Simulation summary

Formula & Symmetry & Case & Functional & Remark & Result & experimental value \\
\hline
BaGaSbF & P4/nmm & - & TM & - & D(E) averaged from about 0.2 eV below to about 0.2 eV above E$_{F}$ 0.188 states/eV per atom & - \\
Sr$_{2}$RuH$_{6}$ & Fm$\bar{3}$m & - & GGA-PBEsol & - & heat of formation -0.65 eV per atom & - \\
Ti$_{3}$Pd$_{4}$ & R$\bar{3}$ & neutral Vac$_\text{Pd}$ (14-fold site), 28-atom cell & r²SCAN & - & average outward displacement of the defect's nearest neighbors -0.114 Å; maximum host-atom displacement 1.185 Å & - \\
ZrCu$_{3}$ & C2/m & - & r²SCAN & - & lattice parameter a 8.528 Å; cell length b 4.923 Å; unit-cell edge length c 8.602 Å & - \\
Ca$_{3}$Y$_{3}$P$_{3}$Te$_{2}$S & Cm & - & AM05 & doubtful & electron band mass 0.31 m_e & - \\
Mg$_{2}$YNi (010) surface & Cmcm & 9.9 Å film & r2SCAN+rVV10 & doubtful: it includes the strain energy of another functional's geometry & surface formation energy 1.08 J/m^2 & - \\
Sc3Ti5N8 & R-3m & neutral Ti-on-Sc antisite, 32-atom cell, from the pure elements & SOGGA11 & doubtful: it includes the strain energy of another functional's geometry & defect formation energy 0.19 eV & - \\
SrCaRhAgN & Pmmm & - & GGA-PBEsol & - & bulk modulus 76 GPa & - \\
Fe$_{7}$GaAl$_{4}$ (10$\bar{1}$0) surface & P$\bar{3}$m1 & 7.0 Å film & r²SCAN & doubtful: the cells may differ in a second way, such as a distortion that only some of them made, so their differences needn't come from the stated change & D(E) averaged from about 0.2 eV below to about 0.2 eV above E$_{F}$ 0.505 states/eV per atom; spin polarisation near the Fermi level -33.82 %; maximum local spin moment 2.846 μB & - \\
CaIrSn (100) surface & P4/nmm & 6.6 Å film & LDA & - & work function 3.22 eV & - \\
Y$_{2}$Cu$_{2}$O$_{5}$ (010) surface & C2/m & 5.8 Å film & HISS & - & calculated VBM–CBM gap 0.59 eV & - \\
chernovite (yttrium arsenate) & - & - & GGA-PBEsol & - & average volume per atom 13.1 Å³/atom & volume 12.40 Å³/atom (diffraction) \\
BeZnSeTe & R3m & Bi$_\text{Se}$, 1 in 7 & PBEsol+U & - & total spin magnetic moment of the cell 0.992 μB; maximum local spin moment 0.228 μB & - \\
HfZr$_{2}$Ag & P4/mmm & - & r²SCAN & - & D(E) averaged from about 0.4 eV below to about 0.4 eV above E$_{F}$ 0.822 states/eV per atom & - \\
LiEuPSe$_{4}$ & Ama2 & - & r²SCAN & - & D(E) averaged from about 0.4 eV below to about 0.4 eV above E$_{F}$ 1.195 states/eV per atom; spin polarisation near the Fermi level 98.11 %; maximum local spin moment 6.891 μB & - \\
In$_{3}$GaAl$_{4}$Sb$_{8}$ & Pm & neutral O$_\text{i}$, 32-atom cell & r²SCAN & - & calculated largest gap near E$_{F}$ 0.698 eV; calculated electronic gap between occupied and empty levels 0.698 eV & - \\
B2 PdCu & - & - & GGA-PBEsol & - & D(E) averaged from about 0.4 eV below to about 0.4 eV above E$_{F}$ 1.122 states/eV per atom & - \\
AgSnSb & P3m1 & - & HISS & - & D(E) averaged from about 0.4 eV below to about 0.4 eV above E$_{F}$ 0.344 states/eV per atom & - \\
Cs$_{2}$Ni$_{3}$Te$_{4}$ & Fmmm & - & r²SCAN & doubtful: two programs disagree under PBEsol & heat of formation -0.58 eV per atom & - \\
MoPt$_{7}$N$_{16}$ & P$\bar{1}$ & far pair & r²SCAN & doubtful & pair binding energy (negative = bound) 0.032 eV & - \\
La$_{2}$Ir$_{2}$Ni & C2/m & Pt$_\text{Ir}$, 1 in 12 & PET-OMat-S (machine-learned potential) & - & substitutional energy -0.82 eV & - \\
Pt$_{7}$NiSi$_{8}$ & Pm & Au$_\text{Pt}$ (site 7 of 7), 1 in 14 & HSE & - & substitutional energy 2.30 eV & - \\
Ru$_{2}$O$_{5}$ & C2/c & Cl$_\text{O}$ (site 3 of 3), 1 in 20 & GGA-PBEsol & - & D(E) averaged from about 0.4 eV below to about 0.4 eV above E$_{F}$ 0.645 states/eV per atom & - \\
AcHO$_{2}$ & P2$_{1}$/m & - & LDA & - & calculated VBM–CBM gap 3.05 eV & - \\